| Compound | Space group | Case | observed | Theory | Remark | Result |
|---|---|---|---|---|---|---|
| Ge2 S1 Se1 | No. 38 | at 1 GPa | - | rVV10 | - | a 4.019 Å; b 3.992 Å; lattice parameter c 11.12 Å; density 4.768 g/cm^3; mean nearest-neighbor separation 2.477 Å; average distance from the Ge site to its first coordination shell 2.715 Å |
| Mg1 Pt4 Sn1 | No. 216 | - | - | PBE | - | E_f -0.4 eV per atom |
| P2 Rb1 Sb1 | No. 227 | - | - | SevenNet-l3i5 (machine-learned potential) | - | bulk modulus B 115 GPa |
| Co1 Sn2 | No. 140 | +3% equibiaxial strain in (001) | unstrained Co1 Sn2 (I4/mcm): volume = 18.42 Å³/atom (diffraction) | PBE | - | volume 19 Å^3/atom |
| O4 Ti1 W1 | No. 65 | at 6 GPa | - | PBEsol | - | a 6.577 Å; b 6.796 Å; lattice parameter c 2.813 Å; density 7.809 g/cm^3; mean nearest-neighbor separation 1.951 Å; shortest W–X distance (X in the first shell) 1.939 Å |
| Al1 Ga1 O3 | No. 8 | - | Al1 Ga1 O3 (alloy, R-3c): band gap = 6.45 eV (film, XPS energy-loss onset) | r2SCAN+D3(BJ) | - | computed band gap Eg 4.0 eV |
| B1 In1 P2 | No. 187 | - | - | LDA (VWN) | - | average Fermi velocity 3.002 10⁵ m/s |
| V1 W1 | No. 166 | - | - | PET-OMat-S (machine-learned potential) | - | total energy with respect to the Cmmm structure 359.7 meV per atom |
| Mg1 Pt1 | No. 198 | -1.5% equibiaxial strain in (001) | - | SCAN | - | electronic density of states near the Fermi level (within about 0.2 eV) 0.373 states/eV per atom |
| Al7 Co4 Ni3 | No. 156 | - | - | PBE | - | electronic density of states near the Fermi level (within about 0.4 eV) 0.833 states/eV per atom; spin polarization near the Fermi level -38.44 %; maximum site-projected spin moment 1.415 μ_B |
| WMo2Si6 | C222 | +1% biaxial strain in the (010) plane, other dimensions held | - | PBE | - | computed band gap Eg 0.0 eV |
| Sc5AlIn2N8 | P2 | -1.5% biaxial strain in the (001) plane | - | PBE | - | average electron effective mass 0.44 m₀ |
| C1 Sn1 | No. 194 | - | - | rVV10 | - | electronic density of states near the Fermi level (within about 0.2 eV) 0.015 states/eV per atom |
| C1 O1 V2 | No. 123 | - | - | RPBE | not the ground state; doubtful | electronic density of states near the Fermi level (within about 0.2 eV) 0.814 states/eV per atom; average Fermi velocity 2.933 10⁵ m/s; spin polarization near the Fermi level 19.51 %; maximum site-projected spin moment 1.337 μ_B |
| Al3As2Sb | P3m1 | -0.75% uniaxial strain along [1-100] | - | PBE0@PBE | - | computed band gap Eg 1.7 eV |
| Ti2Cr2AlN3 | P63mc | -1.5% biaxial strain in the (0001) plane | - | PBE | doubtful: a reported test of magnetic order or of stability may not show what is said of it | magnetization M 0.5 Bohr magnetons per atom |
| Cr1 Na1 O2 | No. 12 | - | - | rSCAN | - | direction-averaged hole mass mh (harmonic mean) 2.454 m₀; maximum site-projected spin moment 2.811 μ_B |
| Sc3AlN4 | Pm-3m | - | - | PBE | - | volume 11 Å^3/atom |
| Al4 Nb1 Ni2 Ta1 | No. 8 | at 2.5 GPa | - | PBEsol | - | volume 14 Å^3/atom |
| C2 Hf2 N3 Ti3 | No. 139 | - | - | PBE | - | a 3.155 Å; lattice parameter c 21.89 Å; density 8.638 g/cm^3; mean nearest-neighbor separation 2.130 Å; shortest C–X distance (X in the first shell) 2.160 Å; maximum first-shell C–neighbour separation r_max 2.384 Å |
| Ga2 N1 P1 | No. 156 | -1.5% equibiaxial strain in (0001) | - | PBE | - | volume 16 Å^3/atom |
| Hf1 O5 Sc2 | No. 36 | - | - | PBE | - | volume 14 Å^3/atom |
| BaHfS3 | Pm-3m | - | - | PBEsol | - | volume 24 Å^3/atom |
| Hf1 O2 Pb1 S1 | No. 123 | at 3 GPa | - | LDA | - | G_Hill 71.98 GPa; Young's modulus (Voigt–Reuss–Hill average) 187.1 GPa; C11 377.5 GPa; C12 129.8 GPa; C13 44.17 GPa |
| Ca1 Hg1 Mg2 O4 | No. 160 | at 10 GPa | - | PBE+D3(BJ) | - | volume strain εV -6.307 % |
| SnCdO2 | P4mm | - | - | PBE+D3(BJ) | - | E_f -1.0 eV per atom |
| KFeHf2O6 | Amm2 | - | - | HSE06 | not the ground state | maximum site-projected spin moment 4.129 μ_B |
| WZrSSe3 | P3m1 | - | - | PBE+D3(BJ) | - | computed band gap Eg 0.0 eV |
| ScY2AlO6 | P-6m2 | - | - | MACE-MPA-0+D3(BJ) (machine-learned potential) | - | volume 13 Å^3/atom |
| Si5 Sn1 | No. 119 | - | - | PET-OMat-S (machine-learned potential) | - | C44 56.69 GPa |
| K1 O6 Sn2 Y1 | No. 123 | - | - | WC | - | computed direct gap Eg,dir 2.070 eV |
| Sr5Bi3 | P63/mcm | +1.5% uniaxial strain along [11-20], other dimensions held | - | PBEsol | - | electronic density of states near the Fermi level (within about 0.4 eV) 0.333 states/eV per atom; elastic strain energy 1.774 meV per atom; axial stress under uniaxial loading (tensile positive) 1.041 GPa |